Simulation summary

At the SCAN level, hexagonal WMoCo6 [P-6m2, hexagonal] shows a magnetic moment of 0.4 Bohr magnetons per atom. At the RPBE level, hexagonal LaAg5 [P6/mmm, hexagonal] shows an electronic density of states at the Fermi level N(EF) of 0.528 states/eV per atom. According to PBE, a two-dimensional structure of Cd2PCl (in-plane uniaxial ε = +0.8%, ⊥ shortest lattice translation) (remark: doubtful) has an electron work function of 4.6 eV. At the TPSS level, tetragonal barium yttrium tantalate [P4/mmm, tetragonal] shows a calculated bandgap of 2.7 eV. As measured, Ba2YTaO6 (Fm-3m) has a band gap of 4.6 eV (powder, diffuse reflectance). At the PET-OMAD-S (machine-learned potential) level, CuAu-ordered GaInSb2 [P-4m2, tetragonal] (remark: without LO-TO splitting) shows a highest Γ-point phonon frequency of 199 cm-1. According to PBEsol, monoclinic HfNbN2 [C2, monoclinic] has a density of states within about 0.4 eV of the Fermi energy of 0.341 states/eV per atom. At the optB88-vdW level, rhombohedral Ta4VC5 [R-3m, rhombohedral] (+2% equibiaxial strain in (0001)) shows a density of states within about 0.2 eV of the Fermi energy of 0.401 states/eV per atom. At the LDA level, TaWMo [Fmm2] (-1.6% biaxial strain in the (001) plane) shows a maximum distance from W to its first-shell neighbors of 2.778 Å and a lattice strain perpendicular to the (001) planes of 1.562 %. At the MACE-MPA-0 (machine-learned potential) level, tetragonal Fe2PtPd [P4/mmm, tetragonal] (-2% equibiaxial strain in (100)) shows a total energy per atom referenced to zero strain of 8.004 meV per atom and a mean biaxial stress (tension positive) of -4.705 GPa. According to r2SCAN, rhombohedral perovskite BiAlO3 has a calculated min. direct gap of 3.473 eV. At the MACE-MPA-0 (machine-learned potential) level, trigonal Cr3Re7 [P3m1, trigonal] (remark: without LO-TO splitting) shows a highest Γ-point phonon frequency of 215 cm-1. At the PBEsol level, rhombohedral AgTaP2 [R-3m, rhombohedral] (pressurized to 2.5 GPa) shows a volume per atom of 16 Å3/atom. At the PBE level, hexagonal VWN2 [P63/mmc, hexagonal] shows a volume per atom of 9 Å3/atom. According to PBE, AuNiB [Pmn21] (on the lattice of PdNiB) has a calculated bandgap of 0.0 eV. According to PBEsol, ZnS [P63mc] has an average electron effective mass of 0.17 m_0. In the lab, ZnS (hexagonal (C6v)) shows an electron mass of 0.28 m_e (single crystal). At the PBEsol level, tetragonal Fe5CoPtMn [P4/mmm, tetragonal] (remark: doubtful) shows a magnetic moment of 1.2 Bohr magnetons per atom.